Compound, Space group, Theory, V/N [Å^3/atom], lab value
Fe8Co, I4/mmm, MEAM (force field), 12, -
Cs2LiSb, Cmcm, DFT-HSE06, 44, -
Al3Sb2As, Cmcm, rSCAN, 22, -
Y2LuScO6, P21/c, DFT-HSE06, 13, -
MgRh2Si, Cmcm, DFT-PBEsol, 14, -
MgCo2As2, Fmmm, MACE-MPA-0 (machine-learned potential), 15, -
Ag2In, Pnma, DFT-r2SCAN, 19, -
Cu2SnTe3, Cc, DFT-r2SCAN, 29, -
CsRbCd2P2, P-3m1, DFT-r2SCAN, 31, -
Pb2Sn2S3Te, Amm2, r2SCAN+rVV10, 27, -
Hf3ZrN3, R3m, DFT-r2SCAN, 13, -
Na3TeF, Pm-3m, PET-MAD-S 1.6 (machine-learned potential), 20, -
ZnSiO3, Pnma, DFT-PBEsol, 8, ZnSiO3 (C2/c): volume = 11.05 Å³/atom (diffraction)
BaSrBi, P4/nmm, DFT-r2SCAN, 43, -
4Hb-TaS2, -, r2SCAN+D3(BJ), 19, TaS2 (Fmm2): volume = 35.06 Å³/atom (diffraction)
ScTiRu6B, F-43m, PET-MAD-S 1.6 (machine-learned potential), 14, -
WRh2, Fmmm, DFT-r2SCAN, 14, -
L21 TmAg2In, -, PET-OMat-S (machine-learned potential), 21, volume = 20.24 Å³/atom (diffraction)
Rh3NiGa2, P4/mmm, r2SCAN+rVV10, 13, -
MgCd2ZnTe4, P-42m, DFT-HSE06, 33, -
SrPd2Au4, I4/mmm, PET-OMat-S (machine-learned potential), 20, -
TeS2, C2, DFT (LDA), 23, -
Mg3MoN3, Cmcm, DFT-r2SCAN, 12, -
FeBiSbF8, Cm, DFT-HSE06, 15, -